DFT results

orthorhombic AIS | HSE06 | calculated smallest direct band-gap energy E$_{g}$,dir: 1.66 eV | density ρ: 4.79 g/cm³ | signed distance to the hull of all other phases (positive above): -63 meV per atom; vs expt.: band gap = 1.98 eV (300 K, polarized electroreflectance); AgInS2 (chalcopyrite, I-42d): density = 4.97 g/cm³
K$_{3}$SiF$_{7}$ (110) surface [P4/mbm] | r2SCAN+rVV10 | surface formation energy: 0.4 J/m2
cotunnite HfO2 [Pnma], temperature: 300 | PBEsol | κ$_{L}$ in the highest-conductivity direction (BTE, PBEsol, 300 K): 8.87 W/(m·K) | orientation-averaged κ$_{ph}$ at 300 K with all elements monoisotopic, from PBEsol Boltzmann transport: 8.01 W/(m·K) | PBEsol-BTE ratio of four-phonon to total scattering for heat-transporting modes at T = 300 K: 10.0 % | phonon mean free path at 50% cumulative lattice thermal conductivity at 300 K (BTE, PBEsol): 12.5 nm | a-axis lattice thermal conductivity at 300 K (BTE, PBEsol): 8.49 W/(m·K) | κ$_{ph}$,b (300 K, PBEsol BTE): 8.87 W/(m·K); vs expt.: HfO2 (phase not stated): thermal conductivity = 1.14 W/(m K) (298 to 698 K)
chalcopyrite copper aluminum telluride, temperature: 300, mass of: Al, mass: 150.0 | Boltzmann equation in the hybrid HSE06, with Al's mass set to 150 | proportion of lattice thermal conductivity due to interband phonon tunnelling at 300 K (Boltzmann transport, HSE06, modified mass for one element): 1.29 % | relative contribution of four-phonon processes to the scattering of heat-carrying modes at 300 K, from the HSE06 Boltzmann transport equation with the atomic mass of one element modified: 14.2 % | phonon mean free path at 50% cumulative lattice thermal conductivity at 300 K (BTE, HSE06, one element's mass changed): 137.8 nm | a-axis lattice thermal conductivity at 300 K (BTE, HSE06, atomic mass of one element modified): 7.80 W/(m·K) | κ$_{ph}$,b (300 K, HSE06 BTE, modified mass for one atomic species): 7.80 W/(m·K) | c-axis κ$_{L}$ at 300 K (HSE06, phonon BTE, one element's mass modified): 8.82 W/(m·K)